* ilmenite-type ZnTiO3, +2.4% (0001) biaxial strain, out-of-plane dimension fixed: r²SCAN+D3(BJ)-ATM calculated minimum vertical band gap 3.477 eV [measured: unstrained ZnTiO3 (R-3): band gap 3.1 eV]
* ScPd4ZnGa2 (P4/mmm): rev-vdW-DF2 (remark: doubtful: it includes the strain energy of another functional's geometry) ΔEf -0.69 eV/atom
* WN (P63/mmc): MS-PBEl (remark: doubtful: it includes the strain energy of another functional's geometry) E − E(Cm) 175.1 meV per atom
* CaO2 (C2/c): r²SCAN+D4 atomic volume 12.2 A^3/atom
* ZrAuCl6 (P-1): r²SCAN+D3(BJ) atomic volume 25.1 A^3/atom
* In3Al3P5Sb (Cm): HSE06 ΔEf -0.43 eV/atom
* ScTiInAl (I4/mmm), lattice parameters set to ZrScInAl values: HSE06 D(E) averaged from about 0.2 eV below to about 0.2 eV above EF 0.286 states/eV per atom, spin polarization near the Fermi level -11.02 %, max. atomic spin moment ms 1.509 μB
* TlGaCl5F (P1): r²SCAN+D3(BJ)-ATM electron effective mass 0.51 m₀
* In4AlP4As (Imm2), ε_biax = -1.5% in the (010) plane: GGA-PBEsol lowest optical-branch frequency at the BZ center (negative for an imaginary mode) 48.81 cm-1
* CuScO2 (Pna21), on the lattice of CuGaO2: r²SCAN (remark: without LO-TO splitting) highest phonon wavenumber at q = 0 (without LO–TO splitting) 640 cm-1
* ordered Sn0.2Si0.8C (I-4): GGA-PBEsol lowest optical-branch frequency at the BZ center (negative for an imaginary mode) 224.6 cm-1, mean electronic dielectric constant ε∞ 7.801, directionally averaged lattice thermal conductivity κL at room temperature 115.9 W/(m·K), lattice thermal conductivity perpendicular to the c axis at room temperature 115.9 W/(m·K), c-axis κ_lat at room temperature 116.0 W/(m·K), average lattice thermal conductivity of the isotopically pure crystal at room temperature 132.8 W/(m·K)
* SrPbCu2O2S2 (P3m1): rVV10 (remark: without LO-TO splitting) highest phonon wavenumber at q = 0 (without LO–TO splitting) 471 cm-1
* Sn2TeSe4S2 (C2): HSE06 (remark: doubtful: it includes the strain energy of another functional's geometry) ΔEf -0.22 eV/atom
* YAlIn2F8 (P-1): PET-MAD-S 1.6 (machine-learned potential) ΔEf -3.37 eV/atom
* ScAgSn (P63mc): GGA-PBEsol (remark: doubtful) ħω_p,c 1.474 eV
* Ti4InMgC2 (P-6m2): HSE06 D(E) averaged from about 0.2 eV below to about 0.2 eV above EF 0.368 states/eV per atom
* Sc4CS2 (Cmmm): HSE06 calculated electronic band gap 0.00 eV
* Ru2Ni4AlGe5 (I4/mmm): SevenNet-0 (machine-learned potential) ΔEf -0.24 eV/atom
* 2H-Ag, shear strain of +6.75% between the [0001] and [11-20] directions: r²SCAN (remark: without LO-TO splitting) highest phonon wavenumber at q = 0 (without LO–TO splitting) 166 cm-1
* β-MoGe2 (I4/mmm): PET-OMAD-S (machine-learned potential) highest zone-center phonon frequency of the computed cell 250.6 cm-1
* BaCaAuSb (F-43m): TM electron effective mass 0.15 m₀
* VTi2SiC4 (P3m1): GGA-PBEsol atomic volume 11.8 A^3/atom
* V2CuAl (P4/mmm): r²SCAN electron-phonon resistivity at 300 K 19.2 μΩ·cm
* BaYAuTe3 (P21/m): GGA-PBEsol ρ 7.039 g cm⁻³, mean NN distance 2.979 Å, lattice parameter a 8.964 Å, length of lattice vector b 4.410 Å, conventional unit-cell parameter β 105.3 degrees, mean Y-site bond distance (CN = 6) 3.052 Å
* C54 TiSi2 (Fddd), ε_biax = +1% in the (010) plane: r²SCAN D(E) averaged from about 0.2 eV below to about 0.2 eV above EF 0.351 states/eV per atom, direction-averaged ωp 5.257 eV, directionally averaged resistivity–mean free path product 12.27 10⁻¹⁶ Ω m², total energy per atom referenced to zero strain 4.136 meV per atom, mean in-plane normal stress in the tension-positive convention 4.500 GPa [measured: unstrained TiSi2 (Fddd): plasma energy 4.2 eV (Drude fit to optical constants)]
* Fr3HCl2 (P-3m1): PET-MAD-S 1.6+D3(BJ) (machine-learned potential) atomic volume 38.7 A^3/atom
* CaAg2Ge2 (I4/mmm), -2% [110] uniaxial strain: GGA-PBEsol atomic volume 19.7 A^3/atom [measured: unstrained CaAg2Ge2 (I4/mmm): volume 20.49 Å³/atom (diffraction)]
* Sc2NiAl8 (P4/mmm): optPBE-vdW D(E) averaged from about 0.4 eV below to about 0.4 eV above EF 0.326 states/eV per atom
* Ta3Mo5 (C2): PET-OMAD-S (machine-learned potential) ΔEf -0.14 eV/atom
* In3Cr2NiO6 (C2/m): PBEsol+DMFT (remark: not the ground state) maximum long-time d-shell magnetic moment in the paramagnetic phase 2.819 μB, maximum equal-time d-shell moment 2.995 μB
* BaCaAg2Te2F2 (P4mm): DD-RSH-CAM calculated minimum vertical band gap 2.669 eV
* LaAuCdSb2 (P3m1): HSE06 bulk modulus K 55 GPa